GFN1-xTB (tight binding) predicts that Mo3S5Se (P3m1) (remark: doubtful: it relaxed to a cell whose proportions differ from the given one's by over 8%) has an average volume per atom of 18.1 Å³/atom.

DFT (PBEsol) gives LuGa₂Ge₂ (I4/mmm) (remark: without LO-TO splitting) a highest-frequency Γ mode without LO–TO splitting of 238 cm⁻¹.

HSE06 hybrid DFT predicts that ordered La₃AsSb₀.₅P₀.₅Bi (C2/m) has a density of electronic states g(E) within roughly 0.4 eV on either side of the Fermi level of 0.113 states/eV per atom and a mixing energy relative to La₆As₂SbBi₃ and La₆As₂SbP₃ in the C2/m structure of 11.92 meV/atom.

r2SCAN meta-GGA predicts that PbSn2ZnTe4 (C2/m) has an average Pb-site bond length (6 nearest neighbors) of 3.209 angstrom.

rev-vdW-DF2 gives α-hafnium nitride chloride (remark: without LO-TO splitting) a highest-frequency Γ mode without LO–TO splitting of 680 cm⁻¹. In the lab, HfNCl (R-3m) shows a highest zone-centre phonon of 633 cm⁻¹ (Raman spectroscopy).

DFT (PBEsol) gives HfTiB4 (Immm) (remark: without LO-TO splitting) a highest-frequency Γ mode without LO–TO splitting of 867 cm⁻¹.

HSE06 hybrid DFT predicts that cadmium(II) bromide (CdBr₂) (P3m1) has a computed E_g of 3.81 eV. Experiment gives CdBr2 (R-3m) an optical gap of 4.96 eV (lowest exciton absorption band).

vdW-DF3-opt2 gives BaSnS₂ (Pm) (remark: doubtful: it includes the strain energy of another functional's geometry) a formation energy of -1.47 eV per atom.

WC predicts that KYS2 (R-3m) (-1% biaxial strain in the (11-20) plane) has an average volume per atom of 24.8 Å³/atom. As measured, unstrained KYS2 (R-3m) has a volume of 25.54 Å³/atom (293 K, diffraction).

r2SCAN+SOC gives RbLiPtF₆ (P312) (remark: doubtful) an electron effective mass of 7.29 m0.

AM05 predicts that ZrNbTi₂N₄ (Pmm2) (on the lattice of ZrNbW2N4) has a density of electronic states g(E) within roughly 0.2 eV on either side of the Fermi level of 0.511 states/eV per atom.

N12 gives SnCd3SeTe3 (R3m) an average volume per atom of 33.8 Å³/atom.

r2SCAN meta-GGA gives insoluble anhydrite (calcium sulphate) (-1.6% uniaxial strain along [100]) a cell parameter a of 6.894 angstrom, a cell length b of 6.230 angstrom, a length of lattice vector c of 7.015 angstrom, a calculated density of 3.002 g/cm^3, a nearest-neighbor distance averaged over all atoms of 1.623 angstrom and a shortest S–neighbor distance in the first coordination shell of 1.478 angstrom. Experimentally, CaSO4 (Cmcm) has a = 6.993, b = 6.242, c = 7.001 Å (diffraction, on the paper's own axes). Experimentally, unstrained CaSO4 (anhydrite, Cmcm) has a density of 2.93 g/cm³ (given as specific gravity).

HSE06 hybrid DFT predicts that Be₅MgS₄Te₂ (P3m1) has a computed lowest direct band-gap energy E_dir of 2.472 eV and a harmonic mean of the directional hole effective masses of 0.347 m0.

B3LYP predicts that PbCd₂SSe₂ (P-3m1) has a computed lowest direct band-gap energy E_dir of 1.991 eV.

PET-OMat-S (machine-learned potential) gives ReVB₂ (Amm2) (remark: without LO-TO splitting) a highest-frequency Γ mode without LO–TO splitting of 715 cm⁻¹.

DFT (PBEsol) predicts that Al₃BN₂P₂ (P-4m2) has an average volume per atom of 12.8 Å³/atom.

DFT-LDA gives VAl (Cmmm) a computed E_g of 0.00 eV.

MS0 gives ordered In₀.₆Al₀.₄P₀.₄As₀.₆ (Imm2) a computed E_g of 1.11 eV.

SOGGA gives MnHgCl₂ (C2/m) an average volume per atom of 24.8 Å³/atom.

DSH predicts that caesium niobate (CsNbO₃) (R3m) has a computed lowest direct band-gap energy E_dir of 6.158 eV.

r2SCAN meta-GGA predicts that HfFeGa₅ (P4/mmm) (-3.6% uniaxial strain along [100]) (remark: doubtful) has a frequency of the lowest Γ-point optical mode (negative values denote imaginary frequencies) of 95.04 cm⁻¹.

r2SCAN meta-GGA predicts that ordered In₀.₈Al₀.₂P₀.₈Sb₀.₂ (Imm2) has a formation energy of -0.37 eV per atom.

HSE06 hybrid DFT predicts that Y₂ZnAl₆ (C2/m) has an average volume per atom of 19.2 Å³/atom.